Calculated properties

Compound, Symmetry, System, Theory, Remark, Average volume per atom [A^3/atom], experiment
B20 NiSi, P213, +1% biaxial strain in the (001) plane, DFT-LDA, -, 11.0, unstrained NiSi (Pnma): volume 12.10 Å³/atom (diffraction)
Zr2P2S, P63/mmc, -, GGA-PBEsol, -, 20.3, -
cubic ordered In0.75Ga0.25P, "I-43m, #217", -, GGA-PBEsol, -, 19.3, -
tetragonal In2Li4SbAs, "P4/mmm, #123", -, GGA-PBEsol, -, 18.6, -
rhombohedral ScInZn3O6, "R3m, #160", -, r2SCAN meta-GGA, -, 12.6, -
hexagonal SnNaP, "P6_3mc, #186", -, r2SCAN meta-GGA, -, 25.6, -
orthorhombic Hf2GeSiO8, "Cmm2, #35", -, GGA-PBEsol, -, 10.5, -
trigonal Ga2NAs, "P3m1, #156", -1.2% (0001) biaxial strain, MACE-MPA-0+D3(BJ) (machine-learned potential), -, 16.4, -
monoclinic MoRb2O4, -, uniaxially strained by +1.5% along [100], GGA-PBE, -, 21.8, unstrained MoRb2O4 (C2/m): volume 20.24 Å³/atom (diffraction)
orthorhombic PbBaSi2O6, "Amm2, #38", -, GGA-PBEsol, -, 13.8, "PbBaSi2O6 (Cmcm): volume 15.51 Å³/atom (296 K, diffraction)"
HfTiO4, Pc, +1.2% uniaxial strain along [010], MACE-MPA-0 (machine-learned potential), -, 11.1, -
2H-AlCuO2, "P6_3/mmc, #194", -, r2SCAN meta-GGA, -, 9.9, volume 9.99 Å³/atom (diffraction)
w-BN, P63mc, +1% uniaxial strain along [0001], PET-MAD-S 1.6+D3(BJ) (machine-learned potential), -, 5.9, unstrained BN (F-43m): volume 5.91 Å³/atom (diffraction)
cubic InMn3N, "Pm-3m, #221", -, GGA-PBE, -, 11.7, -
Mg2Sr Laves phase, -, -, PET-OMAD-S (machine-learned potential), -, 30.4, volume 31.40 Å³/atom (diffraction)
YSc2In2N5, Amm2, -, PET-OMAD-S (machine-learned potential), -, 12.4, -
monoclinic In3Sc4N7, "C2/m, #12", uniaxially strained by -1% along [010], GGA-PBE, -, 12.1, -
cubic Mg, "Im-3m, #229", -, MS2, -, 22.6, Mg (P63/mmc): volume 23.24 Å³/atom (diffraction)
rhombohedral Sb, "R-3m, #166", -, PBE+D3, -, 30.8, volume 30.20 Å³/atom (diffraction)
orthorhombic tridymite (SiO2), "C222_1, #20", -2% (001) biaxial strain, MACE-MPA-0 (machine-learned potential), -, 15.2, unstrained SiO2 (C2221): volume 15.08 Å³/atom (diffraction)
trigonal ZrHf2Se4Te2, "P3m1, #156", +1% (0001) biaxial strain, r2SCAN+D3(BJ), -, 27.3, -
tetragonal ScNaK2F6, "P4/mmm, #123", +0.8% (110) biaxial strain, GGA-PBE, -, 16.3, unstrained ScNaK2F6 (Fm-3m): volume 15.20 Å³/atom (diffraction)
cubic Ag3NaCl4, "P-43m, #215", -, PET-OMat-S (machine-learned potential), -, 28.3, -
orthorhombic Ga2In2N3As, "Pmm2, #25", +1.5% (100) biaxial strain, GGA-PBEsol, -, 16.0, -
cubic CdRbF3, "Pm-3m, #221", -, GGA-PBE, -, 18.3, -
hexagonal ReTiS2Se2, "P-6m2, #187", external pressure of 6 GPa, PBE+D3(BJ), -, 17.4, -
demicheleite-(Cl) (BiSCl), -, -, MACE-MPA-0+D3(BJ) (machine-learned potential), doubtful: it relaxed to a cell whose proportions differ from the given one's by over 8%, 26.3, volume 25.79 Å³/atom (diffraction)
PVO4, Cmmm, +1.2% biaxial strain in the (001) plane, GGA-PBEsol, -, 8.7, unstrained PVO4 (Cmcm): volume 10.65 Å³/atom (diffraction)
trigonal Al2GaN3, "P3m1, #156", -, PET-OMAD-S (machine-learned potential), -, 10.8, -
PbSi, I-4m2, -, PET-MAD-S 1.6 (machine-learned potential), -, 24.5, -
RhBi2, P21/c, +3% biaxial strain in the (001) plane, SevenNet-0 (machine-learned potential), -, 25.8, unstrained RhBi2 (P21/c): volume 24.14 Å³/atom (diffraction)
rhombohedral GaV3Ta3Ge, "R3, #146", +0.75% (10-10) biaxial strain, PET-MAD-S 1.6 (machine-learned potential), -, 15.4, -